First-principles data

BeCu2S2Se2Si (Pm), 2 + 2 superlattice
functional: rMS-RPBEl
remark: doubtful: it includes the strain energy of another functional's geometry
formation energy: -0.35 eV atom⁻¹

Cu3In (Pmmn)
functional: PBEsol
formation energy: 0.00 eV atom⁻¹

Ge2Ir3 (P-3m1)
functional: r²SCAN
density of states within about 0.4 eV of the Fermi energy: 0.234 states/eV per atom

zircon-type dysprosium arsenate
functional: r²SCAN
volume: 13.2 A^3/atom
expt.: volume 13.10 Å³/atom (diffraction)

Al3Cu2 (P-3m1)
functional: r²SCAN
density of states within about 0.4 eV of the Fermi energy: 0.225 states/eV per atom

Al3Ni2 (I4/mmm)
functional: r²SCAN
formation energy: -0.53 eV atom⁻¹
expt.: Al3Ni2 (P-3m1): formation enthalpy -67.5 kcal/mol, or -0.585 eV/atom (298 K)

BaSr2TeSeS (P1), 1 + 1 superlattice
functional: PBEsol
remark: doubtful
CBM effective mass: 0.39 m0

B2TiV (Pmc21), 2 + 2 superlattice
functional: r²SCAN
mean Ti–neighbor distance (7 nearest neighbors): 2.331 Å

BiCdNSr2 (P4/mmm)
functional: PET-MAD-S 1.6 (machine-learned potential)
elastic stiffness coefficient c44: 46.53 GPa
ω_max(Γ) of the simulation cell: 410.4 cm⁻¹
Hill-averaged Poisson ratio: 0.220
aggregate compressional wave velocity VP: 3.892 km/s
S-wave velocity of the polycrystalline material: 2.333 km/s
elastic Debye temperature θD: 261.2 K

CMoNTi (P-3m1)
functional: r²SCAN
density of states within about 0.4 eV of the Fermi energy: 0.435 states/eV per atom
spin polarization near the Fermi level: 7.77 %
highest spin magnetic moment among all atomic sites: 0.586 μ_B

SSeTe2Zn4 (I-4)
functional: HSE06
unit cell dimension a: 5.852 Å
lattice constant c: 11.67 Å
crystal density: 5.216 g cm⁻³
mean nearest-neighbour distance: 2.458 Å
mean Zn–neighbor distance (4 nearest neighbors): 2.537 Å

CoFeRu4Sc6 (P4/mmm), 1 + 1 superlattice
functional: PBEsol
magnetic moment per atom: 0.12 Bohr magnetons per atom